crystal	symmetry	system	functional	remark	result	measured
AuCuZn$_2$	Pmmn	-	r2SCAN meta-GGA	-	volume 14.1 Å³/atom	AuCuZn2 (Fm-3m): volume = 14.38 Å³/atom (diffraction)
MgCd$_2$SeTe$_2$	Cm	P = 8 GPa	evGW0@PBEsol	-	computed band gap 2.38 eV	-
CaMg$_5$As$_4$	P-3m1	-3% isotropic strain within the (10-10) plane	HSE06 hybrid DFT	-	lattice constant c 13.43 Å; density 3.572 g/cm³; mean distance to the nearest neighbour 2.663 Å; shortest distance from Ca to its first shell of neighbours 2.992 Å; longest distance from Ca to its first shell of neighbours 3.082 Å; strain normal to the (10-10) plane 2.346 %	-
Li$_2$InAlS$_4$	I-4	-	r²SCAN+D3(BJ)	-	mean electron effective mass 0.40 m_e	-
fluorine	R-3m	P = 6 GPa	RS-DDH	-	computed band gap 8.50 eV	-
Nb$_3$WO$_8$	Pm-3m	ε = +2.4% along [111], all other strain components zero	r2SCAN meta-GGA	-	mean distance to the nearest neighbour 2.130 Å; shortest distance from W to its first shell of neighbours 2.114 Å; longest distance from W to its first shell of neighbours 2.131 Å	-
CaZnOS	P63mc	-	DSH	-	computed smallest direct gap 4.801 eV	band gap = 3.7 eV (hexagonal)
bismuth selenobromide	P2$_1$/m	lattice parameters set to BiTeBr values	PET-MAD-S 1.6+D3(BJ) (machine-learned potential)	-	lowest optical phonon at the zone centre (negative if imaginary) 30.73 cm⁻¹	-
Y$_6$In$_2$O	Fm-3m	-	DFT (PBEsol)	-	Poisson's ratio (Hill average) 0.261; longitudinal speed of sound in a polycrystal 4.454 km/s; transverse speed of sound in a polycrystal 2.534 km/s; elastic Debye temperature 289.7 K	-
antimony(III) oxide	P31c	-	r2SCAN meta-GGA	-	density 6.030 g/cm³; mean distance to the nearest neighbour 1.988 Å; lattice constant a 7.900 Å; lattice constant c 5.942 Å; mean distance from the Sb site to its first shell of neighbours 2.239 Å	Sb2O3 (phase not stated): density = 5.67 g/cm³ (printed as specific gravity)
Hf2NbN	Cmmm	-	HISS	-	computed band gap 0.00 eV	-
CsScTe$_2$	P6$_3$/mmc	-	HSE06 hybrid DFT	-	volume 36.0 Å³/atom	-
Zn$_2$TiPbO$_6$	R3	-	WC	without LO-TO splitting	highest zone-center phonon frequency 660 cm-1	-
ZrSnSe$_3$Te	P3m1	-	LDA+SOC	-	density of states within about 0.2 eV of the Fermi level 0.221 states/eV per atom	-
PbSnSSe	R3m	P = 2 GPa	PET-OMAD-S (machine-learned potential)	without LO-TO splitting	highest zone-center phonon frequency 222 cm-1	-
CsSnH	Ama2	strained +1.5% in shear between [010] and [100]	DD-r²SCANH	-	computed band gap 1.43 eV	-